r²SCAN run on AgCuCoSn (Pmmm), +3% shear strain between [010] and [100] finished: lowest zone-center optical phonon frequency (negative if imaginary) = 72.79 1/cm
HSE06+D3(BJ) run on C18H12AgS12 (P-1) finished: density of electronic states g(E) within roughly 0.4 eV on either side of the Fermi level = 0.108 states/eV per atom
LDA run on Pt2AgNiSi4 (Pm) (remark: doubtful: it includes the strain energy of another functional's geometry) finished: E_form = -0.4 eV/atom
optB86b-vdW run on MnRu5Ga4 (P4/mmm), on the lattice of MnCo5Ga4 finished: calculated electronic band gap = 0.0 eV
SevenNet-l3i5 (machine-learned potential) run on Fe2Pt3Ni7 (C2/m) finished: cell volume per atom = 12 Å³ per atom
r²SCAN run on CaCuOTe (P4/nmm) finished: E_form = -1.3 eV/atom
PBEsol+SOC run on Sc4TiSe3 (Cmmm) (remark: not the ground state) finished: calculated electronic band gap = 0.0 eV
r2SCAN+rVV10 run on Pb3Nb2HfO9 (P-3m1) finished: calculated electronic band gap = 0.0 eV
PBEsol run on Au3Al (I4/mmm), on the lattice of Pd3Al finished: optical reflectance for 589 nm light = 61.61 %, RI at 589 nm = 1.497, k at 589 nm = 3.060, RI at 193 nm = 1.675, k at 193 nm = 1.389
LAK run on Cd5S4Se (R3m) finished: hole conductivity effective mass (directional harmonic mean) = 0.465 m_0
PBEsol run on Co3CuNi4 (P4/mmm) finished: net magnetization = 0.9 μB per atom
r²SCAN run on Pt4Ag3Sn (I4/mmm), +2.4% biaxial strain in the (110) plane finished: strain along the (110) plane normal = -2.287 %
PET-OMat-S+D3(BJ) (machine-learned potential) run on ZrMnRhGe (F-43m) finished: cell volume per atom = 14 Å³ per atom
r2SCAN+rVV10 run on CuNi2InSb (P3m1) finished: cell volume per atom = 16 Å³ per atom
r²SCAN run on perovskite BiInO3 (Pna2_1), +2.25% biaxial strain in the (100) plane finished: a = 5.853 Å, length of lattice vector b = 5.764 Å, lattice parameter c = 8.605 Å, theoretical density = 8.507 g cm⁻³, nearest-neighbor distance averaged over all atoms = 2.159 Å, minimum distance from O to its nearest neighbors = 2.150 Å; vs experiment: BiInO3 (Pna21): a = 5.955, b = 5.602, c = 8.386 Å (diffraction, on the paper's own axes)
PBEsol run on α-TeVO4, +0.5% biaxial strain in the (100) plane finished: cell volume per atom = 12 Å³ per atom; vs experiment: unstrained TeVO4 (P21/c): volume 12.78 Å³/atom (diffraction)